Simulation summary

Formula & Symmetry & Case & Functional & Remark & Result & experiment \\
\hline
MgIn2GeO6 & R3, No. 146 & - & HSE06@PBE & - & theoretical bandgap 3.66 eV & - \\
Mg2CaCl6 & C2/m, No. 12 & - & PBE+D3(BJ) & - & mean distance between the calcium site and the 6 closest atoms 2.709 Å & - \\
NiSe & P42/mmc, No. 131 & +3% uniaxial strain along [001] & LDA & - & average band velocity magnitude at EF 2.035 10⁵ m/s & - \\
Mn3IrAl3Sn & P-6m2, No. 187 & -0.8% biaxial strain in the (0001) plane & PBE & - & net spin moment 0.69 Bohr magnetons per atom & - \\
VZn3 & Pm-3m & - & PBEsol & - & density of states within about 0.2 eV of the Fermi energy 0.500 states/eV per atom; average band velocity magnitude at EF 3.601 10⁵ m/s & - \\
BaSnO2Te & P4/mmm & - & MACE-MPA-0 (machine-learned potential) & - & cell volume per atom 23.7 Å^3/atom & - \\
CoPd & Imma, No. 74 & - & PBE & - & density ρ 10.31 g cm⁻³; mean NN distance 2.650 Å; a-axis lattice constant 5.337 Å; b-axis lattice constant 7.536 Å; length of lattice vector c 5.299 Å & - \\
Ni6CuAl & P4/mmm, No. 123 & +1.8% shear strain between [001] and [110] & PBEsol & - & mean NN distance 2.457 Å; shortest Cu–neighbor distance in the first coordination shell 2.452 Å; maximum first-shell bond length around copper 2.484 Å & - \\
NaNb4O5F & P4/mmm, No. 123 & +1% biaxial strain in the (001) plane & r2SCAN & - & density of states within about 0.4 eV of the Fermi energy 0.206 states/eV per atom; energy difference ΔE with respect to the unstrained lattice 3.693 meV/atom; average in-plane stress (tensile positive) 4.832 GPa & - \\
ZrSi2O6 & C222, No. 21 & +1.5% biaxial strain in the (010) plane & PBE & - & cell volume per atom 17.6 Å^3/atom & - \\
Ti4Si3Ge & P2/m, No. 10 & - & LDA & - & density of states within about 0.2 eV of the Fermi energy 0.519 states/eV per atom & - \\
RhAl3 & Pm-3m, No. 221 & - & PBEsol & - & formation enthalpy -0.49 eV atom⁻¹ & - \\
TaO2 & - & sheet & PBEsol & - & mean NN distance 2.069 Å; vertical distance between the top and bottom atoms 2.243 Å; a-axis lattice constant 3.011 Å; mean distance between the oxygen site and the 3 closest atoms 2.069 Å & - \\
InGaN2 & Pmc21, No. 26 & - & PBEsol & - & cell volume per atom 13.3 Å^3/atom & - \\
KCdSb & P4/nmm & +0.75% uniaxial strain along [110] & PBEsol & - & cell volume per atom 31.2 Å^3/atom & - \\
NbMo2 & I4/mmm & - & PBE & - & density of states within about 0.2 eV of the Fermi energy 0.489 states/eV per atom; average band velocity magnitude at EF 7.558 10⁵ m/s; polycrystalline shear modulus in the Voigt-Reuss-Hill approximation 97.85 GPa; Hill-averaged Young's modulus 257.1 GPa; stiffness matrix element C11 409.5 GPa; stiffness matrix element C12 142.8 GPa & - \\
Mg3NH3 & Pm-3m & - & PBEsol & - & density ρ 2.031 g cm⁻³; mean NN distance 2.095 Å; a-axis lattice constant 4.189 Å; mean distance between the nitrogen site and the 6 closest atoms 2.095 Å & - \\
CdZnIn4O8 & F-43m, No. 216 & -0.75% uniaxial strain along [001] & PBE & - & CBM effective mass 0.16 m₀ & - \\
MnFePtNi9 & Amm2, No. 38 & - & PBEsol & - & density of states within about 0.4 eV of the Fermi energy 1.169 states/eV per atom; DOS spin polarization near EF -33.90 %; largest local magnetic moment (spin contribution) 3.194 Bohr magnetons & - \\
Ti3C2Ge & P63/mmc & +1.5% biaxial strain in the (0001) plane, other dimensions held & PBEsol & - & density of states within about 0.4 eV of the Fermi energy 0.312 states/eV per atom; energy difference ΔE with respect to the unstrained lattice 7.766 meV/atom; average in-plane stress (tensile positive) 6.711 GPa & - \\
K2AgFeH6 & P4/mmm, No. 123 & - & PET-OMat-S (machine-learned potential) & - & polycrystalline shear modulus in the Voigt-Reuss-Hill approximation 25.51 GPa; Hill-averaged Young's modulus 61.01 GPa; stiffness matrix element C11 89.89 GPa; stiffness matrix element C12 21.55 GPa; stiffness matrix element C13 17.20 GPa; stiffness matrix element C33 37.09 GPa & - \\
Mn3PtN & P-4m2, No. 115 & - & LDA & doubtful: it includes the strain energy of another functional's geometry & formation enthalpy -0.53 eV atom⁻¹ & - \\
B2 CeMg & Pm-3m & - & PET-OMat-S (machine-learned potential) & - & cell volume per atom 28.0 Å^3/atom & volume 29.61 Å³/atom (diffraction) \\
CeNiSi2 & Cmcm & -1% biaxial strain in the (001) plane & PBE & - & density of states within about 0.2 eV of the Fermi energy 1.140 states/eV per atom; energy difference ΔE with respect to the unstrained lattice 2.608 meV/atom; average in-plane stress (tensile positive) -2.502 GPa & - \\